Calculated properties

Compound & Symmetry & System & Functional & Remark & Result & measured \\
\hline
ordered PbSi$_{0.5}$Ge$_{1.5}$ & No. 8 & - & AM05 & - & volume 28.1 Å³/atom & - \\
CoCu4 & C2/m & - & GGA-PBEsol & - & net moment 0.30 μB/atom & - \\
Ba$_4$N$_2$HI & No. 166 & - & PBE0+SOC & - & calculated smallest direct gap 2.768 eV & - \\
ZnGeO$_3$ & No. 38 & - & PET-OMat-S+D3(BJ) (machine-learned potential) & - & volume 14.5 Å³/atom & - \\
ordered CaS$_{0.5}$Se$_{0.5}$ & No. 166 & uniaxial strain ∥ [0001]: +1.5%, transverse dimensions constant & r²SCAN & - & energy relative to the unstrained cell 1.550 meV/atom; uniaxial stress, positive in tension 1.470 GPa & - \\
BaCo$_2$C$_2$ & No. 139 & - & HSE & - & lowest optical phonon at the zone centre (negative if imaginary) 86.04 cm⁻¹ & - \\
BeCd3S2Te2 & Fmm2 & - & HISS+SOC & - & calculated band gap 1.80 eV & - \\
HfTaNbC$_3$ & No. 156 & (11$\bar{2}$0) plane strained biaxially by +1.2% & HSEsol+SOC & - & calculated band gap 0.00 eV & - \\
LaInO3 & P63/mmc & -3% uniaxial strain along [11-20], other dimensions held & GGA-PBEsol & without LO-TO splitting & top optical phonon 637 cm-1 & - \\
Ca$_2$Ag$_3$Au & No. 166 & - & PET-OMat-S (machine-learned potential) & without LO-TO splitting & top optical phonon 190 cm-1 & - \\
ordered Cs$_{0.5}$K$_{0.5}$RbTe & No. 164 & - & TM & - & calculated band gap 1.74 eV & - \\
MnNi$_3$Ga$_2$ & No. 164 & +1.5% equibiaxial strain in (0001), other strain components zero & r²SCAN & - & net moment 0.79 μB/atom & - \\
Ta$_2$PtGa$_3$ & No. 166 & keeping the Ta$_2$PtCu$_3$ lattice & r²SCAN & without LO-TO splitting & top optical phonon 405 cm-1 & - \\
ordered PbSe$_{0.5}$Te$_{0.5}$ & No. 129 & - & MS-PBEl & - & volume 32.1 Å³/atom & - \\
SnTe & No. 36 & - & r2SCAN+rVV10 & - & volume 32.3 Å³/atom & SnTe (Fm-3m): volume = 31.11 Å³/atom (diffraction) \\
NdNi4Ag & F-43m & - & PBEsol+SOC & doubtful: the run may have ended in a false, metastable or unconverged electronic or spin state & density of states within about 0.2 eV of the Fermi level 2.825 states/eV per atom; largest spin moment on one atom 0.018 μB & - \\
YAlF$_6$ & No. 225 & keeping the YGaF$_6$ lattice & DD-r2SCANH & - & calculated band gap 13.56 eV & - \\
AlZn$_3$ & No. 166 & (0001) plane strained biaxially by -1.5% & r²SCAN & - & lowest optical phonon at the zone centre (negative if imaginary) 112.2 cm⁻¹ & - \\
RbIBr$_2$ & No. 194 & - & GGA-PBEsol & - & energy of formation -1.11 eV/atom & - \\
ordered CuIn$_{0.5}$Al$_{0.5}$Te$_2$ & No. 121 & - & GGA-PBEsol & - & elastic constant C13 44.82 GPa; elastic constant C33 75.24 GPa; elastic constant C44 31.08 GPa; Poisson's ratio (Hill average) 0.315; longitudinal speed of sound in a polycrystal 3.851 km/s; transverse speed of sound in a polycrystal 2.001 km/s & - \\
W2V2SSe7 & P3m1 & on the lattice of W2Mo2SSe7 & HISS & - & net moment 0.17 μB/atom & - \\
L12 CrNi$_3$ & - & -1% uniaxial strain parallel to [001] & MEAM (force field) & - & energy relative to the unstrained cell 0.428 meV/atom; uniaxial stress, positive in tension -1.222 GPa & - \\
MgO & No. 87 & - & B3LYP & - & calculated band gap 5.30 eV & MgO (rock salt, Fm-3m): band gap = 7.7 eV \\
8H-ZnS & No. 186 & (11$\bar{2}$0) plane strained biaxially by -0.8% & MACE-MPA-0 (machine-learned potential) & - & volume 20.0 Å³/atom & unstrained ZnS (8-layer polytype, P63mc): volume = 19.71 Å³/atom (diffraction) \\